According to r2SCAN, Sn3PdY3 (space group #12) has a ρ of 6.84 g/cm^3, an energy above the convex hull of competing phases of 11 meV/atom, an E_coh of 4.65 eV/atom and an electronic DOS g(E_F) of 0.45 per eV per atom.

At the r²SCAN+rVV10 level, InSbSe3 (space group #36) shows a theoretical E_g^dir of 1.14 eV. When InSbSe3 (Pnma) is measured, the band gap is 0.92 eV (optical measurement).

According to RPBE, the (0001) surface plane of Sn2InPt2 (space group #194) has a RPBE adsorption energy of H of 0.15 eV, a RPBE adsorption energy of S of -0.22 eV and a ΔE_H* − ΔE_S* (RPBE) of 0.36 eV.

According to r2SCAN, the (10-11) surface plane of Rh3Fe4 (space group #166) has a surface energy per unit area of 2.19 J/m².

According to r2SCAN, Pd2F5 (space group #2) has an E_form of -1.41 eV/atom.

According to r2SCAN, AlTa2ZrC2 (space group #194) has an E_form of -0.74 eV/atom.

According to r²SCAN+rVV10, δ-hafnium nitride has a shear modulus G of 169 GPa and a tensile modulus of 425 GPa. As measured, HfN (Fm-3m) has a shear modulus of 174 GPa (rock salt) and a Young's modulus of 420 GPa (ceramic, 298 K, stoichiometric, porosity unknown).

At the r2SCAN level, Pb3Zr5 (space group #193) shows a bulk modulus B_0 of 105 GPa.